With BEEF-vdW, we obtain for HfTi2GeO8 (Imm2, #44) a formation energy of -2.79 eV per atom.
Calculations on SrAg4Sb2 (R-3m, #166) with SCAN+rVV10 yield an electronic density of states near the Fermi level (within about 0.2 eV) of 0.142 states/eV per atom.
With DFT (LDA), we obtain for NbRhCu4 (F-43m, #216) (at 6 GPa) a mean atomic volume of 11.9 Å3/atom.
With DFT-PBEsol, we obtain for MoNiAs (P-62m, #189) a resistivity ρ at 300 K of 85.3 micro-ohm cm.
With vdW-DF2, we obtain for Zr3PdZn2 (P4mm) a mean atomic volume of 20.2 Å3/atom.
Calculations on LiNbO2 (P63/mmc) (+2% biaxial strain in the (10-10) plane) with DFT-r2SCAN yield an E_strain of 8.273 meV per atom and an average in-plane stress (tensile positive) of 6.674 GPa.
With DFT-PBEsol, we obtain for NaLi2VO4 (I-42m, #121) a computed minimum direct band gap of 3.895 eV.
With DFT-r2SCAN, we obtain for CaScPt2Ga2 (P-3m1, #164) a phonon-limited basal-plane resistivity at 300 K of 19.20 micro-ohm cm, a phonon-limited electrical resistivity ρ_c at 300 K of 41.88 micro-ohm cm, an e-ph coupling constant of 0.558 and an electronic mean free path at T = 300 K of 5.343 nm.
Calculations on LuFCl2 (C2/c) (at 16 GPa) with DFT-r2SCAN (remark: without LO-TO splitting) yield a highest optical phonon frequency at Γ of 583 cm-1.
Calculations on Au3N (Pm-3m) with DFT-PBEsol yield a Hill shear modulus of 23.56 GPa, a Young's modulus E in the Hill approximation of 66.36 GPa, an elastic constant C11 of 209.0 GPa, an elastic constant C12 of 76.00 GPa and an elastic constant C44 of 9.68 GPa.
With mBJ, we obtain for wurtzite zinc telluride (+1.2% biaxial strain in the (10-10) plane) a computed VBM–CBM gap of 2.34 eV. Experimentally, ZnTe (P63mc) has a band gap of 2.3 eV (nanostructure, micro-photoluminescence of single nanowires at room temperature).
With DFT-PBEsol, we obtain for hexagonal InGaO3 (P63/mmc, #194) a min. optical phonon freq. at Γ (imag. as negative) of 82.82 cm-1.